Computed values

[r2SCAN+U] rhombohedral InNi2BiO6 [R3]: shear modulus = 75 GPa, Young's modulus = 194 GPa
[r2SCAN+rVV10] orthorhombic ordered GeSe0.75S0.25 [Pmn2_1]: energy of formation = -0.18 eV per atom
[DFT-r2SCAN] cubic SnAgCu4(3 3 1) slab [F-43m]: surface energy = 1.26 J/m²
[DFT-r2SCAN] scheelite-type potassium pertechnetate(0 0 1) slab: ionization potential = 7.92 eV
[G0W0@r2SCAN] rhombohedral In5MgS8 [R-3m]: narrowing of the bands at the Fermi level by G0W0 from r2SCAN = -8 %, occupied bandwidth by G0W0 from r2SCAN = 1.56 eV, quasiparticle weight Z at the Fermi level by G0W0 from r2SCAN = 0.681
[DFT-r2SCAN] orthorhombic ZnTa3N [Cmcm]: energy of formation = -0.62 eV per atom
[r2SCAN+rVV10] tetragonal ordered Mg0.5Hg0.25Zn0.25Se [I-42m]: lattice thermal conductivity in its best direction at 300 K by the Boltzmann equation in r2SCAN = 2.50 W/(m K), share of the lattice thermal conductivity in r2SCAN with dispersion forces at 300 K that is left in grains of 50 nm = 54.4 %
[DFT-r2SCAN] trigonal Zn7CaO8 [P3m1]: shear modulus = 36 GPa, Young's modulus = 98 GPa
[r2SCAN+rVV10] rhombohedral ordered Sn0.8Ge0.2Te0.8Se0.2(10-17) slab [R3m]: surface energy = 0.37 J/m²
[DFT-r2SCAN] orthorhombic cadmium orthogermanate(1 0 0) slab [Pnma]: surface energy = 0.62 J/m²
[DFT-r2SCAN] SrMg3SnN4 [Cm]: lattice thermal conductivity in its best direction at 300 K by the Boltzmann equation in r2SCAN = 8.98 W/(m K)
[DFT-r2SCAN] NbMn [Pm-3m]: shear modulus = 106 GPa, Young's modulus = 277 GPa
[DFT-r2SCAN] orthorhombic ScSiH [Cmcm]: net moment = 0.00 μB per atom
[DFT-r2SCAN] orthorhombic Sc2SbS(1 0 1) slab [Pnma]: work function = 3.70 eV
[perturbation theory (r2SCAN)] tetragonal KRbTe [P4/nmm]: electronic permittivity, as AMSET was given it = 3.6
[DFT-PBEsol] rhombohedral TaLuC2 [R-3m]: volume = 12.2 Å³ per atom
[DFT-r2SCAN] Hf5Zr2N2 [C2/m]: net moment = 0.00 μB per atom
[DFT-r2SCAN] trigonal Pb3Co2La9 [P-3m1]: energy of formation = -0.45 eV per atom
[r2SCANh] monocalcium aluminate-II: static permittivity = 9.2
[DFT-r2SCAN] monoclinic TbS2H [P2_1/m] (remark: 4f moments left out): net moment = 0.00 μB per atom
[DFT-r2SCAN] cubic Rh2HoLi [Fm-3m]: energy of formation = -0.56 eV per atom
[DFT-HSE06] pseudowollastonite-type strontium germanate [C2/c]: calculated least direct gap = 5.34 eV, calculated band gap with spin-orbit coupling = 5.29 eV [measured: band gap = 5.2 eV (optical transmission); SrGeO3 (cubic perovskite, Pm-3m): smallest direct gap = 3.5 eV]
[DFT-r2SCAN] orthorhombic SRO [Pnma]: width of the clear window above the lowest plasmon = 0.00 eV, width of the hyperbolic range of photon energy = 0.00 eV, chroma C* = 12, lightness L* = 50, redness a* = 8, yellowness b* = -9
[DFT-PBEsol] ZrSi2-type hafnium disilicide, compare: mixture: volume in PBEsol = 15.86 Å³ per atom, formation energy in PBEsol = -0.663 eV per atom [measured: volume = 16.23 Å³/atom (diffraction)]
[G0W0 with spin-orbit coupling] LuTaO4 [P2/c]: calculated band gap = 6.53 eV
[r2SCAN+rVV10] monoclinic Tl3S2(0 1 0) slab [Pm]: surface energy = 0.47 J/m²
[r2SCAN+U with the gap of HSE06, with independent particles] monoclinic Fe7Si4O16 [P2_1/c]: film's extinction coefficient k at 248 nm = 0.32, film's refractive index n at 248 nm = 2.00
[DFT-r2SCAN] PuPb3 [Pm-3m]: largest atomic moment = 5.41 μB, magnetisation = 0.00 T, size of the spin polarisation at Fermi level = 0.00 %, lead of parallel spins over the best other order = -48 meV per magnetic atom
[DFT-r2SCAN] Sc4P3Se [Cmmm]: density = 3.81 g/cm³, energy above competing phases = 8 meV/atom, cohesive energy = 5.39 eV/atom, states at Fermi level = 0.22 per eV per atom
[DFT-r2SCAN] monoclinic Pd5Ge(0 1 1) slab [C2/m]: surface energy = 1.51 J/m²
[DFT-r2SCAN] tetragonal TiScN2 [P4/mmm]: net moment = 0.00 μB per atom
[anisotropic Eliashberg theory in r2SCAN] monoclinic Sc6Sb5S [C2/m]: superconducting temperature by anisotropic Eliashberg theory in r2SCAN = 0.0 K